[r2SCAN] A15 V3Au (Pm-3n), V 2p, reference: vanadium, in space group 229: binding energy from the Fermi level = 511.88 eV, binding energy shift = -0.22 eV, initial state part of the shift = 0.28 eV, screening part of the shift = -0.50 eV
[r2SCAN] Zn2TiO4 (zinc orthotitanate) (Imma): volume = 11 Å³ per atom; vs experiment: Zn2TiO4 (P4322): volume 10.81 Å³/atom (diffraction)
[r²SCAN+rVV10 and r²SCAN] WOBr4 (I4) (remark: signs depend on the cell's orientation): piezoelectric strain coefficient (d14) = -0.3 pC/N, piezoelectric strain coefficient (d15) = 4.9 pC/N, piezoelectric strain coefficient (d31) = -7.7 pC/N, piezoelectric strain coefficient (d33) = 28.3 pC/N
[r2SCAN] Cu2CdSiTeS3 (Cm): rms displacement along one axis (Cd, 0 K) = 4.6 pm, rms displacement along one axis (Cd, 300 K) = 12.7 pm, rms displacement along one axis (Te, 0 K) = 3.8 pm, rms displacement along one axis (Te, 300 K) = 10.0 pm